Computed values

Q: What does HSE06 give for the lanthanum gold silicide LaAuSi2 (R-3m) (fixed LaRhSi2 cell)?
A: The DOS within ~0.2 eV of EF is 0.117 states/eV per atom.

Q: What does SG4 give for TaRuCo (P63/mmc)?
A: The DOS within ~0.2 eV of EF is 0.652 states/eV per atom.

Task: estimate the PBEsol+SOC result for AlFeB2O6 (R-3) (remark: not the ground state).
Answer: magnetic moment per atom 0.5 μB per atom

Q: What does rev-vdW-DF2 give for CaPdRuSiGe (C2221)?
A: The DOS within ~0.4 eV of EF is 0.426 states/eV per atom, the G_Hill is 60.54 GPa, the VRH Young's modulus is 152.9 GPa, the largest normal-mode wavenumber at the simulation cell's Brillouin-zone center is 356.6 cm^-1, the mixing energy relative to CaPdRuGe2 and CaPdRuSi2 in the I-4m2 structure is -1.295 meV/atom and the Voigt-Reuss-Hill Poisson ratio ν_VRH is 0.263.

Task: estimate the MS1 result for NbRh5 intermetallic (Cmmm).
Answer: calculated energy gap 0.0 eV

Task: estimate the r2SCAN result for ZnCu5 intermetallic (P4/mmm).
Answer: ρ0λ along c 8.377 10⁻¹⁶ Ω m²

Q: What does LDA give for Mg2Y (I4/mmm)?
A: The single-crystal elastic constant C13 is 38.62 GPa, the single-crystal elastic constant C33 is 55.74 GPa, the single-crystal elastic constant C44 is 43.10 GPa, the Voigt-Reuss-Hill Poisson ratio ν_VRH is 0.275, the longitudinal wave velocity of the polycrystalline aggregate is 4.847 km s⁻¹ and the shear sound speed (polycrystalline) is 2.699 km s⁻¹.

Task: estimate the vdW-DF3-opt1 result for C (R-3m).
Answer: volume 9 Å³ per atom
As measured, C (Fd-3m) has a volume of 5.67 Å³/atom (303 K, diffraction).

Q: What does PBEsol give for ordered KI1.5Cl0.5 (P-1)?
A: The E_form is -1.2 eV per atom.

Q: What does PBEsol give for CuAgHgSnSe2Te2 (C2) (under biaxial strain of -0.8% in the (010) plane) (remark: without LO-TO splitting)?
A: The top zone-centre optical mode is 203 cm^-1.

Task: estimate the LDA result for TaAlB (Cmcm).
Answer: DOS within ~0.2 eV of EF 0.342 states/eV per atom

Task: estimate the PET-OMat-S+D3(BJ) (machine-learned potential) result for ordered CsO4I0.5Br0.5 (I-4m2) (under biaxial strain of +1.5% in the (001) plane).
Answer: strain energy Es 0.855 meV/atom and mean biaxial stress (tension positive) 0.407 GPa

Task: estimate the MACE-MPA-0 (machine-learned potential) result for MgTaZn (P4/nmm).
Answer: volume 18 Å³ per atom

Q: What does r2SCAN0 give for Cu2CdSnSe3Te (Cm) (-1.5% biaxial strain in the (010) plane)?
A: The calculated energy gap is 1.4 eV.

Q: What does HSE12s give for TiCuGaAl (Pmmm) (on the lattice of HfCuGaAl)?
A: The DOS within ~0.2 eV of EF is 0.343 states/eV per atom and the average Fermi velocity is 5.895 10⁵ m/s.

Q: What does LDA give for the magnesium iridium nickel carbide MgIrNi2C (P4/mmm) (remark: doubtful: it includes the strain energy of another functional's geometry)?
A: The E_form is -0.1 eV per atom.